Calculated properties

compound  symmetry  system  functional  remark  volume [Å³/atom]  lab value
Ni3SeS  No. 146  superlattice period 1 + 1  DFT-PBEsol  -  13.6  -
CaBr2  No. 225  -  CHGNet 0.3.0 (machine-learned potential)  -  30.4  CaBr2 (Pnnm): volume = 32.74 Å³/atom (diffraction)
Cr4CN3  No. 65  -  MACE-MPA-0 (machine-learned potential)  not the ground state  8.2  -
MgCdPbZnTe4  No. 8  superlattice period 1 + 1  DFT-PBE  -  35.8  -
TaNbCN  No. 156  superlattice period 1 + 1  DFT-PBEsol  -  11.0  -
Cd4S2TeSe  No. 115  superlattice period 2 + 2  PET-MAD-S 1.6 (machine-learned potential)  -  28.5  -
CsSnBrCl2  No. 123  -  DFT-PBEsol  -  35.2  -
Ti2TaNbRu4  P4/mmm  1 + 1 superlattice  MACE-MPA-0 (machine-learned potential)  -  15.2  -
Pb2HfZrO6  No. 99  superlattice period 2 + 2  SevenNet-l3i5+D3(BJ) (machine-learned potential)  -  14.6  -
A-type Sc2O3  -  -  DFT-PBEsol  -  10.9  Sc2O3 (Ia-3): volume = 11.89 Å³/atom (296 K, diffraction)
ordered Hf0.5Zr0.5  No. 164  superlattice period 2 + 2  DFT-PBE  -  22.9  -
ZrSnS3Te  No. 4  superlattice period 4 + 4  PET-OMAD-S (machine-learned potential)  -  30.4  -
InBr  Cmcm  -  DFT-PBEsol  -  30.3  volume = 32.67 Å³/atom (diffraction)
MnCoPtNi  No. 123  -  PET-OMat-S (machine-learned potential)  -  12.6  -
MgGeAsP  No. 81  superlattice period 2 + 2  DFT-PBEsol  -  23.3  -
ordered HfSe0.5Te1.5  No. 156  -  PBE+D3(BJ)  -  27.5  -